Crystal  Space group  Case  Theory  Remark  Result  measured
ordered Sn0.25Si0.75  P3m1  (11-20) surface plane, d_slab = 4.1 Å, hydrogen termination  SCAN  -  ionization energy 5.7 eV  -
YAuCu4  F-43m  neutral Y-on-Cu antisite, 24-atom cell, from the pure elements  SevenNet-l3i5 (machine-learned potential)  -  defect formation energy 1.4 eV  -
cubic BAs  -  neutral As vacancy (V_As), 32-atom supercell  DFT (PBEsol)  -  net spin moment of the cell 1 μB; largest spin moment on one atom 0.040 μB  -
CoAgAl  P3m1  -  EAM (force field)  -  shear modulus (Hill average) 46.48 GPa; Young's modulus (Hill average) 124.9 GPa; elastic constant C11 207.4 GPa; elastic constant C12 102.8 GPa; elastic constant C13 90.70 GPa; elastic constant C33 213.0 GPa  -
AlGaO3  P-1  Pb substituting for Al, 1 in 6  PET-OMat-S (machine-learned potential)  -  substitution energy 7.1 eV  -
orthorhombic PtGe  -  -  DFT (PBEsol)  -  energy of formation -0.5 eV/atom  formation enthalpy = -90.79 kJ/mol (direct synthesis calorimetry)
Rb2PtC2  P-3m1  (11-20) surface plane, 11.0 Å thick layer  r2SCAN meta-GGA  -  ionization energy 1.9 eV  -
H-LaBO3  P21/m  (010) surface, 5.1 Å film  CHGNet 0.3.0 (machine-learned potential)  -  surface energy 0.7 J/m2  -
w-AlN  -  neutral N vacancy (V_N), Al-rich limit, 36-atom supercell  SevenNet-0+D3(BJ) (machine-learned potential)  -  defect formation energy 3.0 eV  -
ordered Hf0.5Zr0.5C  R-3m  -  DFT (PBEsol)  -  energy of formation -1.0 eV/atom  -
ordered AlP0.5As0.5  Cm  (010) surface plane, 6.0 Å thick layer  DFT (PBEsol)  -  ionization energy 5.5 eV  -
Sn4GeCSi10  Pm  -  DFT (PBE)  -  density 3.851 g/cm³; mean distance to the nearest neighbour 2.328 Å; lattice constant a 6.931 Å; lattice constant b 3.994 Å; lattice constant c 13.29 Å; β of the conventional cell 100.0 °  -
SrGa2Al2  Imm2  neutral Ga vacancy (V_Ga) (5-fold site), relative to the pure elements, supercell of 25 atoms  PET-OMAD-S (machine-learned potential)  -  defect formation energy 1.1 eV  -
InGa3Te4  I-42m  -  MACE-MPA-0 (machine-learned potential)  doubtful: the cell and its end members may not have kept one structure  energy of mixing from InTe and GaTe in the I4/mcm structure 31.84 meV/atom  -
ReFeAs  P-62m  As-site P (P_As) (3-fold site), on 1 of 9 sublattice sites  DFT (PBE)  -  density of states within about 0.4 eV of the Fermi level 0.778 states/eV per atom; spin polarisation near the Fermi level 5.14 %; net spin moment of the cell 2.424 μB; largest spin moment on one atom 0.355 μB  -
3C-Ag  -  (001) surface plane, 8.0 Å thick layer  DFT (PBE)  -  work function 3.9 eV  work function = 4.64 eV (fcc, single crystal, (001) face)